{"formula": "BaO₁₁V₆", "sg": "#194", "xc": "r2SCAN+U", "theoretical band gap [eV]": 0.37}
{"formula": "cubic elpasolite Cs₂F₆KMn", "xc": "r2SCAN0", "theoretical band gap [eV]": 4.90}
{"formula": "monoclinic WO3", "sg": "P21/c", "xc": "r2SCAN+rVV10", "theoretical band gap [eV]": 2.26, "measured": "band gap = 2.7 eV (n-type)"}
{"formula": "VOCl", "sg": "Pmmn", "xc": "HSE06+D3", "theoretical band gap [eV]": 3.00, "measured": "band gap = 2.0 eV"}
{"formula": "Cu₂O₂Sr", "sg": "#141", "xc": "r2SCAN", "theoretical band gap [eV]": 2.08, "measured": "band gap = 3.3 eV (tetragonal, direct)"}
{"formula": "Ga₃Ge₂O₁₀Pr₃S₃", "sg": "#190", "case": "using the r²SCAN-relaxed structure", "xc": "HSE06", "remark": "4f levels left out", "theoretical band gap [eV]": 4.55}
{"formula": "alpha-Cl₉Cs₃Sb₂", "sg": "#150", "xc": "HSE06+D3", "theoretical band gap [eV]": 2.87, "measured": "optical gap = 2.96 eV (powder, diffuse reflectance)"}
{"formula": "chalcopyrite CuFeS₂", "xc": "MS2", "theoretical band gap [eV]": 0.48, "measured": "band gap = 0.53 eV (chalcopyrite, 298 K)"}
{"formula": "pyrite-type PtSb₂", "case": "using the r²SCAN-relaxed structure", "xc": "HSE06", "theoretical band gap [eV]": 0.00, "measured": "band gap = 0.1 eV (indirect, approximate, optical absorption)"}
{"formula": "CsGdHgSe₃", "sg": "#63", "xc": "HSE06+D3", "theoretical band gap [eV]": 2.42, "measured": "band gap = 2.53 eV (orthorhombic, single crystal, (001) face)"}
{"formula": "tetragonal BiOBr", "sg": "P4/nmm", "case": "on the r2SCAN+rVV10 structure", "xc": "HSE06 with spin-orbit coupling", "theoretical band gap [eV]": 2.69, "measured": "band gap = 2.7 eV (matlockite, indirect, approximate value)"}
{"formula": "AsIn", "case": "geometry optimized at the r²SCAN+rVV10 level", "xc": "G0W0@r2SCAN", "theoretical band gap [eV]": 0.34, "measured": "band gap = 0.36 eV"}